First-principles data

At the r2SCAN level, BiCoS in Pmn21 ((010)-plane biaxial strain: +2.25%) shows an a of 3.770 Å, a cell parameter along the b axis of 4.894 Å, a c of 6.089 Å, a crystal density of 8.867 g/cm³, a mean nearest-neighbour distance of 2.410 Å and a shortest Co–neighbor distance in the first coordination shell of 2.320 Å.
At the HSE06 level, Ca2ZrGeN4 in P2/m (at 4 GPa) shows an a of 5.590 Å, a cell parameter along the b axis of 3.153 Å, a c of 5.835 Å, a crystal density of 5.155 g/cm³, a mean nearest-neighbour distance of 2.197 Å and a mean bond length between the Ge site and its 6 nearest neighbours of 2.152 Å.
According to r2SCAN, ordered InAs0.4Sb0.6 in R3m ((11-20)-plane biaxial strain: -0.75%) has an a of 4.496 Å, a c of 54.83 Å, a crystal density of 5.617 g/cm³, a mean nearest-neighbour distance of 2.720 Å, a shortest In–neighbor distance in the first coordination shell of 2.635 Å and a distance from indium to the furthest atom in its first coordination sphere of 2.828 Å.
According to HSE06, ordered Sn0.125Si0.875 in Cm ((001)-plane biaxial strain: -0.8%) has an a of 12.97 Å, a cell parameter along the b axis of 3.907 Å, a c of 6.864 Å, a crystal density of 3.055 g/cm³, a mean nearest-neighbour distance of 2.364 Å and a shortest Sn–neighbor distance in the first coordination shell of 2.515 Å.
At the r2SCAN level, barium hexafluoroiridate(IV) (BaIrF6) in R-3m shows an a of 7.494 Å, a c of 7.251 Å, a crystal density of 6.266 g/cm³ and a mean nearest-neighbour distance of 2.049 Å.
At the r2SCAN level, silicon(IV) oxide (SiO2) in C2221 ([001] axis strained uniaxially by +1.5%) shows an a of 4.963 Å, a cell parameter along the b axis of 8.777 Å, a c of 8.334 Å, a crystal density of 2.199 g/cm³, a mean nearest-neighbour distance of 1.608 Å and a shortest O–neighbor distance in the first coordination shell of 1.604 Å. Measurements on SiO2 (C2221) find a = 5.034, b = 8.755, c = 8.212 Å (diffraction, on the paper's own axes). Measurements on unstrained SiO2 (α-tridymite, C2221) find a density of 2.26 g/cm³ (natural mineral).
According to r2SCAN, ZrCu2P2 in P-3m1 ([0001] axis strained uniaxially by +3%) has an a of 3.773 Å, a c of 6.343 Å, a crystal density of 5.951 g/cm³, a mean nearest-neighbour distance of 2.377 Å, a shortest P–neighbor distance in the first coordination shell of 2.297 Å and a distance from phosphorus to the furthest atom in its first coordination sphere of 2.699 Å.
At the r2SCAN level, ScAlCO in P63mc (-0.8% uniaxial strain along [1-100]) shows an a of 3.230 Å, a c of 10.21 Å, a crystal density of 3.582 g/cm³, a mean nearest-neighbour distance of 1.946 Å, a shortest C–neighbor distance in the first coordination shell of 2.027 Å and a distance from carbon to the furthest atom in its first coordination sphere of 2.036 Å.
According to r2SCAN, Au3Pt in C2/m ((001)-plane biaxial strain: +1.2%) has an a of 9.620 Å, a cell parameter along the b axis of 2.975 Å, a c of 4.857 Å, a crystal density of 19.21 g/cm³, a mean nearest-neighbour distance of 2.838 Å and a shortest Pt–neighbor distance in the first coordination shell of 2.843 Å.
According to r2SCAN+rVV10, Sc2GeSb2Te7 in P-3m1 ((0001)-plane biaxial strain: +2%) has an a of 4.284 Å, a c of 23.80 Å, a crystal density of 5.702 g/cm³, a mean nearest-neighbour distance of 2.967 Å, a shortest Te–neighbor distance in the first coordination shell of 2.860 Å and a distance from tellurium to the furthest atom in its first coordination sphere of 3.167 Å.
At the r2SCAN level, RhAuO2 in P63/mmc shows an a of 3.096 Å, a c of 12.24 Å, a crystal density of 10.85 g/cm³ and a mean nearest-neighbour distance of 2.051 Å.
At the PBEsol level, AuGaTe2 in I-42d (+1.2% uniaxial strain along [110]) shows an a of 6.245 Å, a c of 12.16 Å, a crystal density of 7.314 g/cm³, a mean nearest-neighbour distance of 2.665 Å, a shortest Ga–neighbor distance in the first coordination shell of 2.652 Å and a distance from gallium to the furthest atom in its first coordination sphere of 2.659 Å.